Calculated properties

crystal	symmetry	case	functional	average volume per atom [Å³ per atom]	observed
GaAl2Sb3	Imm2	-	GGA-PBEsol	29.1	-
V3B4	Immm	-	optB88-vdW	8.5	volume = 8.62 Å³/atom (295 K, diffraction)
Li8HfO6	R-3	-1.5% biaxial strain in the (0001) plane	MACE-MPA-0+D3(BJ) (machine-learned potential)	8.5	-
Co2Al5	P6_3/mmc	-	GGA-PBEsol	13.5	volume = 13.67 Å³/atom (diffraction)
AgSeVO5	Pbcm	(100)-plane biaxial strain: +0.75%	GGA-PBEsol	13.3	-
CdHgSe2	P-4m2	-	DFT-LDA	27.8	-
PbHg2SSe2	P-3m1	-	revPBE	25.9	-
calcite CaCO3	R-3c	6 GPa	RPBE	12.2	CaCO3 (R-3c) at ambient pressure: volume = 12.26 Å³/atom (diffraction)